- KNbF$_{6}$ [Fm$\bar{3}$m, #225]: HSE calculated minimum direct band gap 7.845 eV
- LaAgMo2O8 [I-4], at 5 GPa: GGA-PBEsol calculated minimum direct band gap 2.215 eV
- delafossite CuGaO$_{2}$, +0.5% biaxial strain in the (10-10) plane: evGW0@PBEsol calculated minimum direct band gap 3.480 eV [expt.: CuGaO2 (Pna21): optical gap = 1.47 eV (at an unstated temperature, by diffuse reflectance, on a powder)]
- Sr$_{3}$TaVO$_{8}$ [R3m, #160]: HSE calculated minimum direct band gap 5.593 eV
- tetragonal BaMoO$_{4}$, +2.4% uniaxial strain along [100]: DD-r2SCANH calculated minimum direct band gap 7.002 eV [expt.: unstrained BaMoO4 (scheelite, I41/a): optical gap = 4.3 eV (powder, solid-state synthesis at 900 C, crystallite size 154 nm, UV-Vis absorption)]
- Y2CBr2 [R-3m], +3.6% shear strain between [11-20] and [0001]: r2SCAN+rVV10 calculated minimum direct band gap 1.178 eV
- Sr$_{2}$Mg$_{3}$O$_{5}$ [Immm, #71]: HSE calculated minimum direct band gap 3.341 eV
- tetragonal Cs2MgPbTe4 [I-42m]: MS-B86bl calculated minimum direct band gap 1.076 eV
- K$_{3}$ScBr$_{6}$ [C2/m, #12]: DFT-LDA calculated minimum direct band gap 3.174 eV
- AgZnInS$_{3}$ [Cm, #8], on the lattice of AgCdInS3: HSE calculated minimum direct band gap 1.398 eV
- Sr2SbSnP [P21/m]: GW (G0W0@r2SCAN) calculated minimum direct band gap 1.431 eV
- SnSSe [I2$_{1}$2$_{1}$2$_{1}$, #24], on the lattice of GeSSe: mTASK calculated minimum direct band gap 2.737 eV
- YPSe$_{4}$ [P$\bar{1}$, #2], at 0.5 GPa: DD-PBE0 calculated minimum direct band gap 2.177 eV
- K2LaTlI6 [R3], on the lattice of K2YTlI6: HSE calculated minimum direct band gap 3.977 eV
- HfTi$_{4}$S$_{10}$ [C2/m, #12], -1.6% biaxial strain in the (001) plane: HSE calculated minimum direct band gap 0.788 eV
- La$_{2}$ZnHfO$_{6}$ [R$\bar{3}$, #148]: GGA-PBEsol calculated minimum direct band gap 3.883 eV